When In<sub>4</sub>NSb<sub>3</sub> (P3m1) is calculated with r²SCAN (remark: without LO-TO splitting), the ω<sub>max</sub>(Γ) is 502 cm⁻¹. We ran r²SCAN on AgInS<sub>2</sub> (Pmn2<sub>1</sub>) (remark: without LO-TO splitting) and found that its ω<sub>max</sub>(Γ) is 360 cm⁻¹. We ran r²SCAN on BaCa<sub>2</sub>SeO<sub>6</sub> (R-3) (-2% (0001) biaxial strain) (remark: without LO-TO splitting) and found that its ω<sub>max</sub>(Γ) is 718 cm⁻¹. We ran r²SCAN on thortveitite-type Sc<sub>2</sub>Si<sub>2</sub>O<sub>7</sub> (remark: without LO-TO splitting) and found that its ω<sub>max</sub>(Γ) is 1160 cm⁻¹. We ran r²SCAN on chalcopyrite CuInS<sub>2</sub> (+3% biaxial strain parallel to (001), zero out-of-plane strain) (remark: without LO-TO splitting) and found that its ω<sub>max</sub>(Γ) is 293 cm⁻¹. In experiments on unstrained CuInS2 (I-42d), the highest zone-centre phonon is 328 cm⁻¹ (infrared spectroscopy). When MgZrAuPd (F-43m) is calculated with PBEsol+SOC (remark: without LO-TO splitting), the ω<sub>max</sub>(Γ) is 254 cm⁻¹. When Mg<sub>2</sub>ScSn (P4/mmm) (+1.2% (001) biaxial strain) is calculated with r²SCAN (remark: without LO-TO splitting), the ω<sub>max</sub>(Γ) is 271 cm⁻¹. When ZnGaAsO (Pca21) is calculated with HSE (remark: without LO-TO splitting), the ω<sub>max</sub>(Γ) is 494 cm⁻¹. We ran r²SCAN on Ca2STe (R-3m) (remark: without LO-TO splitting) and found that its ω<sub>max</sub>(Γ) is 249 cm⁻¹. When HfTiSe<sub>2</sub>Te<sub>2</sub> (Pm) (+1.5% (100) biaxial strain) is calculated with r2SCAN+D3(BJ) (remark: without LO-TO splitting), the ω<sub>max</sub>(Γ) is 262 cm⁻¹. When V<sub>2</sub>W<sub>3</sub>CN<sub>4</sub> (P3m1) is calculated with PET-OMat-S (machine-learned potential) (remark: without LO-TO splitting), the ω<sub>max</sub>(Γ) is 673 cm⁻¹. We ran PET-MAD-S 1.6 (machine-learned potential) on WPd2 (Immm) (+3% biaxial strain in the (001) plane, other dimensions held) (remark: without LO-TO splitting) and found that its ω<sub>max</sub>(Γ) is 213 cm⁻¹.